Computed values

At the r²SCAN+rVV10 level, Sr8N4S (F-43m, #216) shows a calculated minimum vertical gap between the valence and conduction bands of 0.80 eV.
At the DFT-HSE06 level, RbPbIO6 (P6322, #182) shows a calculated minimum vertical gap between the valence and conduction bands of 3.18 eV, a calculated band gap with SOC of 3.06 eV and a calculated min. direct gap (incl. SOC) of 3.19 eV.
According to DFT-HSE06, C7H7BrOS (P212121, #19) has a calculated minimum vertical gap between the valence and conduction bands of 4.65 eV and a calculated band gap with SOC of 4.57 eV.
According to DFT-HSE06, C20H18O8 (P-1, #2) has a calculated minimum vertical gap between the valence and conduction bands of 1.36 eV and a calculated band gap with SOC of 1.30 eV.
According to DFT-HSE06, CaSn(PO4)2 (P-3, #147) has a calculated minimum vertical gap between the valence and conduction bands of 6.02 eV, a calculated band gap with SOC of 5.75 eV and a calculated min. direct gap (incl. SOC) of 6.00 eV.
At the r²SCAN+rVV10 level, RbK(OH)Br (P21/m, #11) shows a calculated minimum vertical gap between the valence and conduction bands of 4.11 eV.
At the DFT-HSE06 level, cesium thallium beryllium bromide (CsTlBeBr4) (P21/m, #11) shows a calculated minimum vertical gap between the valence and conduction bands of 4.50 eV, a calculated band gap with SOC of 4.10 eV and a calculated min. direct gap (incl. SOC) of 4.14 eV.
At the DFT-HSE06 level, manganese indium chloride (Mn3In2Cl8) (C2/m, #12) shows a calculated minimum vertical gap between the valence and conduction bands of 4.24 eV.
At the DFT-HSE06 level, BaLa8CoSi6O26 (P1) shows a calculated minimum vertical gap between the valence and conduction bands of 5.13 eV.
At the r²SCAN+rVV10 level, KNpH2Cl8 (P-1, #2) shows a calculated minimum vertical gap between the valence and conduction bands of 1.12 eV and a calculated band gap with SOC of 0.96 eV.
At the DFT-HSE06 level, Sb3O(PO4)3 (P21/m) shows a calculated minimum vertical gap between the valence and conduction bands of 2.45 eV, a calculated band gap with SOC of 2.43 eV and a calculated min. direct gap (incl. SOC) of 2.43 eV.
According to DFT-HSE06, rubidium tantalum chloride (RbTaCl6) (R-3m, #166) has a calculated minimum vertical gap between the valence and conduction bands of 3.86 eV, a calculated band gap with SOC of 3.50 eV and a calculated min. direct gap (incl. SOC) of 3.71 eV.
According to DFT-HSE06, lithium neptunium vanadium sulfide (Li2Np2VS6) (C2/m, #12) has a calculated minimum vertical gap between the valence and conduction bands of 1.39 eV.
At the DFT-HSE06 level, barium calcium molybdenum oxide (BaCaMo2O8) (I-4m2, #119) shows a calculated minimum vertical gap between the valence and conduction bands of 5.39 eV and a calculated band gap with SOC of 5.31 eV.
According to DFT-HSE06, NiP4O11 (P-1, #2) has a calculated minimum vertical gap between the valence and conduction bands of 5.87 eV.
At the DFT-HSE06 level, Ag3UI2Cl6 (C2/m) shows a calculated minimum vertical gap between the valence and conduction bands of 1.92 eV.
At the DFT-HSE06 level, hexagonal elpasolite Cs2NaAlF6 (R-3m) shows a calculated minimum vertical gap between the valence and conduction bands of 9.24 eV and a calculated band gap with SOC of 9.20 eV.
According to DFT-HSE06, europium vanadium fluoride (EuVF6) (R-3, #148) has a calculated minimum vertical gap between the valence and conduction bands of 1.04 eV.
According to DFT-HSE06, MgGeN2 (I-42d, #122) has a calculated minimum vertical gap between the valence and conduction bands of 3.96 eV and a calculated band gap with SOC of 3.96 eV. Experiment gives MgGeN2 (Pna21) a band gap of 4.28 eV (film, optical transmittance).
According to DFT-HSE06, AlPo (P63/mmc, #194) has a calculated minimum vertical gap between the valence and conduction bands of 1.13 eV, a calculated band gap with SOC of 0.73 eV and a calculated min. direct gap (incl. SOC) of 0.74 eV.
At the DFT-HSE06 level, Co(NH3)3(CN)3 (R-3, #148) shows a calculated minimum vertical gap between the valence and conduction bands of 5.96 eV and a calculated band gap with SOC of 5.89 eV.
According to DFT-HSE06, potassium calcium mercury fluoride (K3CaHg2F9) (P-3m1, #164) has a calculated minimum vertical gap between the valence and conduction bands of 3.96 eV, a calculated band gap with SOC of 3.83 eV and a calculated min. direct gap (incl. SOC) of 3.83 eV.
According to DFT-HSE06, cesium tin molybdenum fluoride (CsSn2MoF8) (P-1, #2) has a calculated minimum vertical gap between the valence and conduction bands of 3.52 eV.
At the DFT-HSE06 level, Rb2TbGaSi4O12 (C2/c, #15) (remark: 4f levels left out) shows a calculated minimum vertical gap between the valence and conduction bands of 5.93 eV.
According to r²SCAN+rVV10, Cs2TiI4Cl2 (C2/m) has a calculated minimum vertical gap between the valence and conduction bands of 1.25 eV and a calculated band gap with SOC of 1.07 eV.
At the DFT-HSE06 level, barium manganese chloride (Ba2MnCl6) (P21/c, #14) shows a calculated minimum vertical gap between the valence and conduction bands of 5.18 eV.
According to r²SCAN+rVV10, C18H34N4O6 (P-1, #2) has a calculated minimum vertical gap between the valence and conduction bands of 3.76 eV.
At the GW (G0W0 from r²SCAN) level, zinc-blende CdTe shows a calculated minimum vertical gap between the valence and conduction bands of 1.80 eV, a QP renormalization factor Z_VBM of 0.77, a quasiparticle residue at the bottom of the conduction band of 0.79, a calculated band gap with SOC of 1.54 eV and a calculated min. direct gap (incl. SOC) of 1.54 eV. As measured, it has a band gap of 1.56 eV (bulk) and a band gap of 1.44 eV (β, 300 K).
According to GW (G0W0 from r²SCAN), hafnium zirconium oxide (Hf3ZrO8) (I-42m, #121) has a calculated minimum vertical gap between the valence and conduction bands of 6.66 eV, a QP renormalization factor Z_VBM of 0.78, a quasiparticle residue at the bottom of the conduction band of 0.82, a calculated band gap with SOC of 6.63 eV and a calculated min. direct gap (incl. SOC) of 6.67 eV.
According to DFT-HSE06, Lu2Si2O7 (P43212, #96) has a calculated minimum vertical gap between the valence and conduction bands of 7.14 eV, a calculated band gap with SOC of 7.02 eV and a calculated min. direct gap (incl. SOC) of 7.14 eV. When Lu2Si2O7 (C2/m) is measured, the optical gap is 7.15 eV (10 K, exciton peak in synchrotron VUV luminescence excitation).
At the DFT-HSE06 level, sodium selenide (Na2Se3) (Pnma, #62) shows a calculated minimum vertical gap between the valence and conduction bands of 1.62 eV and a calculated band gap with SOC of 1.39 eV.
At the r²SCAN+rVV10 level, Tl2PbCu2Br6 (C2/m) shows a calculated minimum vertical gap between the valence and conduction bands of 1.90 eV and a calculated band gap with SOC of 1.64 eV.